monoclinic zirconium oxide | r²SCAN | atomic volume: 12 Å³ per atom; vs measured: volume 11.70 Å³/atom (diffraction)
hexagonal LiMgScTe₃ (space group No. 182) | r²SCAN+rVV10 | area-weighted mean surface energy from the Wulff construction: 0.63 J/m² | surface area fraction of the dominant form on the equilibrium crystal shape: 33 % | equilibrium crystal shape (ECS) flatness: 1 | elongation of the Wulff shape: 1.03 | degree of sphericity of the equilibrium crystal habit: 0.97 | energy of formation of a 5 nm nanocrystal: -1.107 eV per atom
monoclinic ReSi₄V(110) surface (space group No. 12) | r²SCAN | γ_surf: 2.1 J/m²
NaAlSnP2 (space group R3m) | r²SCAN+rVV10 | ρ_calc: 3.24 g/cm^3 | ΔE vs. competing phases: 36 meV per atom | atomization energy per atom: 3.58 eV per atom
monoclinic As₃Ho₂O₁₂Tl(010) surface (space group No. 15) | r²SCAN+rVV10 (remark: 4f levels left out) | electron affinity χ from a semilocal functional: 5.68 eV | depth of the valence band maximum below the vacuum level in semilocal DFT: 8.05 eV
triclinic MoO₄₈Sn₁₅TaZr₇ (space group No. 1) | r²SCAN | bulk modulus B: 200 GPa
tetragonal AgCu₃I₄ (space group No. 121) | HSE | computed E_g^dir: 2.52 eV
tetragonal ISbZn₂ (space group No. 122) | HSE | computed E_g^dir: 2.13 eV | computed SOC-corrected band gap: 1.86 eV
rhombohedral Ba₃In₂O₆ (space group No. 167) | HSE | computed band gap: 4.0 eV; vs measured: Ba3In2O6 (tetragonal, I4/mmm): band gap 2.8 eV (powder)
Si3N4 (space group C2/m) | r²SCAN | area-weighted mean surface energy from the Wulff construction: 1.69 J/m² | surface area fraction of the dominant form on the equilibrium crystal shape: 36 % | equilibrium crystal shape (ECS) flatness: 1.13 | elongation of the Wulff shape: 1.6 | degree of sphericity of the equilibrium crystal habit: 0.84 | energy of formation of a 5 nm nanocrystal: -0.987 eV per atom; vs measured: Si3N4 (phase not stated): mean surface energy 1.8 J/m² (clean powder surface)
cubic Cu₆O₈Y (space group No. 225) | r²SCAN | total magnetic moment per atom: 0.1 Bohr magnetons per atom
trigonal Ga₄GeSiTe₄ (space group No. 156) | HSE | computed E_g^dir: 1.17 eV | computed SOC-corrected band gap: 0.86 eV
orthorhombic CaNi₂O₄ (space group No. 63) | r²SCAN | atomic volume: 10 Å³ per atom
cubic CsKO (space group No. 198) | r²SCAN+rVV10 | ρ_calc: 3.99 g/cm^3 | ΔE vs. competing phases: 44 meV per atom | atomization energy per atom: 2.68 eV per atom
tetragonal Ga₅Li₂NaTi₄ (space group No. 129) | r²SCAN+rVV10 | total magnetic moment per atom: 0.0 Bohr magnetons per atom
orthorhombic SbSc₃Te (space group No. 62) | GGA-PBEsol | shear modulus G: 42 GPa | tensile modulus: 106 GPa